Computed values

Rb3NbO4 (rubidium niobium oxide) (I-42m, tetragonal), ε_biax = +1.5% in the (100) plane
functional: SCAN
calculated bandgap: 3.60 eV

La2Si2O7 (C2/m, monoclinic)
functional: MS1
V/N: 14.8 A^3/atom
experiment: La2Si2O7 (P-1): volume = 13.17 Å³/atom (diffraction)

Bi2Ir2O7 (Fd-3m), -0.75% biaxial strain in the (111) plane
functional: r2SCAN
a-axis length: 10.33 Å
calculated density: 11.01 g/cm³
⟨dNN⟩: 2.073 Å
shortest center-to-vertex distance in the Ir coordination polyhedron: 2.008 Å
maximum first-shell bond length around iridium: 2.024 Å
lattice strain perpendicular to the (111) planes: 0.671 %
experiment: unstrained Bi2Ir2O7 (cubic pyrochlore, Fd-3m): a = 10.325 Å (powder, quoted from earlier report)

Ni-Co-Sn compound Ni5Co2Sn (I4/mmm, tetragonal)
functional: r2SCAN
magnetic moment: 0.76 Bohr magnetons per atom